Calculated properties

HfNbV4 (F-43m) by HSE12s -> lowest optical phonon at the zone centre (negative if imaginary) 134.7 cm⁻¹
cubic MgTiIrRh (F-43m) by BEEF-vdW -> bulk modulus 172 GPa
CdCu4 (I4/m) by DFT-r2SCAN -> lowest optical phonon at the zone centre (negative if imaginary) 118.1 cm⁻¹
wurtzite BeTe by DFT-PBEsol -> energy relative to the zinc blende structure 4.91 meV/atom
orthorhombic TlInF₂ (Imma) by r2SCAN+rVV10 -> highest zone-centre vibration of the computed cell 285.2 cm⁻¹
InB3P2Sb2 (C2) by DFT-PBEsol (remark: without LO-TO splitting) -> highest zone-center phonon frequency 686 cm-1
rhombohedral Pb₃SnSe₃Te (R3m), -3% biaxial strain in the (0001) plane, other dimensions held by DFT-PBEsol -> calculated band gap 0.00 eV
monoclinic CsRb₅Au₂Br₄ (C2/m), -1.5% biaxial strain in the (001) plane, other dimensions held by DFT-PBEsol (remark: without LO-TO splitting) -> highest zone-center phonon frequency 94 cm-1
orthorhombic KSrI₃ (Cmcm), at 8 GPa by sX-LDA -> calculated band gap 3.83 eV
HfTiSe2Te2 (Pm), +1% biaxial strain in the (100) plane by r2SCAN+rVV10 -> calculated band gap 0.00 eV
2H-NbSe₂, +3% biaxial strain in the (0001) plane by HISS -> calculated band gap 0.00 eV; vs lab value: unstrained NbSe2 (P63/mmc): band gap = 0 eV (a metal, no gap)
hexagonal MgMoN₂ (P6₃/mmc), +1% uniaxial strain along [0001] by r2SCAN+SOC -> volume 9.7 Å³/atom; vs lab value: unstrained MgMoN2 (P63/mmc): volume = 9.68 Å³/atom (298 K, diffraction)
NaCl-type SiTe by RPA@r2SCAN -> energy relative to the Cmc21 structure 299.6 meV/atom
Ga2Al5P4Bi3 (R3m) by DFT-PBEsol -> lowest optical phonon at the zone centre (negative if imaginary) 22.68 cm⁻¹
tetragonal MgAs₂ (I4₁22) by PBEsol+D3(BJ) -> mean electron effective mass 0.13 m_e
hexagonal AlCo₆P₄ (P-6m2) by r2SCAN+rVV10 -> volume 10.9 Å³/atom